DFT results

Formula; Space group; System; Method; Volume [Å³ per atom]; expt.
Sc4InAl2N7; R-3m; -; SevenNet-0+D3(BJ) (machine-learned potential); 10.5; -
SnP2; Pa-3; -; SevenNet-0 (machine-learned potential); 21.7; -
SrCaS2O8; R-3; -; DFT-HSE06; 13.1; -
Cd3Ni4Si; P4/mmm; at p = 9 GPa; DFT-PBEsol; 12.9; -
SrGaTaO5; C2/c; -1.5% uniaxial strain along [010]; DFT-HSE06; 13.7; -
SiCl3; R-3; -0.8% biaxial strain in the (0001) plane; optB88-vdW; 27.0; -
SnGeSeTe; R3m; under biaxial strain of +2% in the (10-10) plane; DFT-r2SCAN; 28.9; -
Mn2CoGe; P4/mmm; under biaxial strain of +3% in the (001) plane; BEEF-vdW; 12.7; -
TiMn2; Fd-3m; ↑↑ spin arrangement; DFT-PBEsol; 12.2; TiMn2 (P63/mmc): volume = 13.27 Å³/atom (diffraction)
Cu2MnSiS3Se; Cm; -; DFT-HSE06; 19.5; -
CdSc2S4; R-3m; -; PET-MAD-S 1.6+D3(BJ) (machine-learned potential); 20.8; -
Fe9Co2Ni; P4/mmm; -; DFT-r2SCAN; 11.5; -